DFT results

| compound | symmetry | case | measured | method | result |
|---|---|---|---|---|---|
| MoReS3Te | P3m1 | - | - | r2SCAN+D3(BJ)-ATM | V/N 19.4 Å3/atom |
| Te4Sb3AsI4 | Cm | - | - | r2SCAN+D3(BJ) | density ρ 5.545 g cm⁻³; mean nearest-neighbour distance 2.930 Å; lattice parameter a 13.93 Å; b lattice parameter 8.452 Å; c 10.06 Å; lattice angle β of the conventional cell 132.5 deg |
| Al1 C1 Ti1 | P4/nmm | - | - | AM05 | density of electronic states g(E) within roughly 0.2 eV on either side of the Fermi level 0.483 states/eV per atom |
| cubic antiperovskite Ca3AuN | - | uniaxial strain ε = +2.4% along [001] | unstrained Ca3AuN (Pm-3m): volume 22.42 Å³/atom (diffraction) | r2SCAN meta-GGA | V/N 22.5 Å3/atom |